DFT results

We ran optB86b-vdW on rock-salt lanthanum monosulfide [#225] and found that its volume is 25 Å³ per atom. In experiments on it, the volume is 25.08 Å³/atom (diffraction).
When chalcopyrite cadmium tin phosphide is calculated with DFT-LDA, the volume is 24 Å³ per atom.
When α-Bi₂O₅Se (at the r2SCAN+D4 geometry) is calculated with r²SCAN, the electronic permittivity is 4.73.
When Na₂O₂ (sodium peroxide) [#189] is calculated with PET-MAD (a learned potential that was trained on r2SCAN), at its own relaxed structure and not DFT's, the formation energy is -1.2 eV per atom. Measurements on it find a formation enthalpy of -510.9 kJ/mol (298 K).
When tetragonal sodium thiophosphate [#114] is calculated with HSE06+D3, the computed least direct gap is 3.29 eV. Measurements on it find a band gap of 4.05 eV (powder, UV-vis diffuse reflectance).
When weissbergite (TlSbS2) [P-1] is calculated with HSE06+D3, the volume is 25 Å³ per atom. In experiments on TlSbS2 (P-1), the volume is 26.66 Å³/atom (diffraction).
When Ca4LaO(BO3)3 [Cm] is calculated with r²SCAN, the cohesive energy is 6.51 eV per atom.
We ran G₀W₀@HSE06 on K₂Te (potassium telluride) [#225] (structure relaxed with r2SCAN+rVV10) and found that its computed band gap is 4.2 eV.
We ran vdW-DF-cx on rock-salt lanthanum phosphide [#225] and found that its volume is 27 Å³ per atom. In the lab, it shows a volume of 27.34 Å³/atom (diffraction).
When post-perovskite calcium iridate is calculated with r²SCAN, the spin moment of Ir is 0.45 μB.
When monoclinic copper germanium sulfide [#9] is calculated with GGA-PBEsol, the formation energy is -0.4 eV per atom. In the lab, it shows a formation enthalpy of -213.7 kJ/mol (298 K, EMF with Cu4RbCl3I2 solid electrolyte).
We ran RPBE on pyrite-type MnTe2 [Pa-3] and found that its spin moment of Mn is 4.18 μB. Measurements on it find an ordered moment of 5 μB (cubic, for Mn, 4.2 K).